Computed values

Task: estimate the DFT (LDA) result for a two-dimensional crystal of hexagonal boron nitride (P6̄m2, no. 187) (thickness 1 layer).
Answer: ΔHf -1.5 eV/atom

Q: What does DFT (LDA) give for a two-dimensional crystal of rhombohedral Bi1 Sb1 Se3 (R3m, no. 160) (thickness 1 layer)?
A: The CBM depth below vacuum is 5.3 eV.

Q: What does DFT-PBE give for the (010) surface of Sc2Pt3Si2 (Pbam) (4.4 Å film)?
A: The mean nearest-neighbor separation is 2.535 Å, the vertical distance between the film's topmost and bottommost nuclei is 2.866 Å and the minimum interatomic distance is 2.416 Å.

Task: estimate the PET-OMat-S+D3(BJ) (machine-learned potential) result for a neutral missing sulfur atom (v_S) (next to 3 W) in trigonal Cr1 S2 Se2 W1 (P3m1, no. 156) (24-atom cell, μi = μi(pure element)).
Answer: E_form 3.7 eV

Q: What does PBE+D3(BJ) give for the zinc-blende aluminum monophosphide (110) surface (film thickness 17.4 Å)?
A: The ionization energy is 5.7 eV.

Task: estimate the DFT-r2SCAN result for an iron atom occupying a niobium lattice site (Fe_Nb) in cubic Nb1 Ni1 Si1 (F4̄3m, no. 216) (1 of 8 replaced) (remark: doubtful: it includes the strain energy of another functional's geometry).
Answer: energy of substitution 0.4 eV

Task: estimate the DFT-PBEsol result for a (0001)-oriented film of niobium disilicide (around 9 angstroms thick, outermost niobium swapped out for tantalum).
Answer: mean density of states in a window of roughly ±0.2 eV centred on EF 0.767 states/eV per atom

Q: What does RPBE give for hexagonal B3 C1 Ir6 Lu1 Y1 (P6̄m2, no. 187)?
A: The mean density of states in a window of roughly ±0.4 eV centred on EF is 0.359 states/eV per atom.

Q: What does DFT (LDA) give for YSn3 (Pm-3m) (remark: doubtful: the k-mesh, or the interpolation on it, may be too coarse)?
A: The mean density of states in a window of roughly ±0.2 eV centred on EF is 0.475 states/eV per atom.

Q: What does DFT-r2SCAN give for tetragonal Ca2 O6 Sn1 Ti1 (P4/mmm, no. 123) (remark: doubtful)?
A: The effective mass of electrons is 1.87 m_e.

Q: What does vdW-DF-cx give for a phosphorus atom occupying a silicon lattice site (P_Si) (next to 3 Ge and 1 Si) in monoclinic Ge1 Si1 (Cc, no. 9) (5.56% P substitution)?
A: The computed highest occupied to lowest unoccupied eigenvalue gap is 0.000 eV.

Q: What does DFT (LDA) give for monoclinic Al2 As2 Ga1 In2 P3 (Pm, no. 6)?
A: The hole conductivity effective mass (directional harmonic mean) is 0.213 m_e.

Q: What does SCAN give for a neutral Zr vacancy (4-fold site) in Zr3GeO8 (I-42m) (24-atom cell)?
A: The net spin magnetic moment per cell is 4 μ_B and the largest atomic spin magnetic moment is 0.666 μ_B.

Task: estimate the DFT-PBEsol result for a neutral hafnium antisite on the zirconium site (Hf_Zr) in orthorhombic Hf1 Mo2 Si2 Zr1 (Pmc2₁, no. 26) (24-atom cell, μi = μi(pure element)).
Answer: E_form 0.1 eV

Experiment gives Nb1 O6 Pb2 Sc1 (alloy, Pm-3m) a band gap of 3.2 eV (optical absorption edge).
Task: estimate the HSEsol result for orthorhombic Nb1 O6 Pb2 Sc1 (Pmm2, no. 25).
Answer: computed bandgap energy 3.4 eV

Task: estimate the DFT-HSE06 result for the monoclinic Cu3 In2 O6 Sc1 (010) surface (C2/m, no. 12) (film thickness 14.8 Å).
Answer: CBM depth below vacuum 3.1 eV

Q: What does DFT-r2SCAN give for the trigonal Ge1 Si1 Ta1 (0001) surface (P3₂12, no. 153) (film thickness 11.1 Å)?
A: The work function Φ is 4.3 eV.

Q: What does DFT (LDA) give for a neutral missing scandium atom (v_Sc) (site 3 of 3) in monoclinic In1 N5 Sc3 Y1 (Cm, no. 8) (30-atom cell, μi = μi(pure element))?
A: The E_form is 9.6 eV.

Task: estimate the DFT-PBE result for a two-dimensional crystal of gallium monoselenide.
Answer: mean in-plane stiffness (2D Young's modulus) 66.10 N/m

Task: estimate the DFT-PBE result for InBP2 (R3m).
Answer: unit-cell edge length a 3.681 Å and unit-cell parameter c 18.91 Å

Task: estimate the DFT-PBE result for monoclinic Fe2 Mn1 Ni7 Pd2 (Pm, no. 6).
Answer: unit-cell edge length a 5.175 Å, unit cell dimension b 3.618 Å, unit-cell parameter c 8.154 Å and cell angle beta (conventional cell) 108.5 degrees

Task: estimate the MACE-MPA-0+D3(BJ) (machine-learned potential) result for a neutral O vacancy (next to 1 Mg and 3 Zn) in MgZnO2 (P3m1) (36-atom cell, from the pure elements).
Answer: E_form 4.8 eV

Task: estimate the DFT-PBE result for the L21 Ru₂FeSi (110) surface (film thickness 6.3 Å).
Answer: total magnetic moment per atom 0.9 μB/atom

Q: What does DFT-PBE give for the orthorhombic As1 Ga1 In2 Sb2 (100) surface (Imm2, no. 44) (film thickness 8.9 Å)?
A: The surface energy per unit area is 0.3 J m⁻².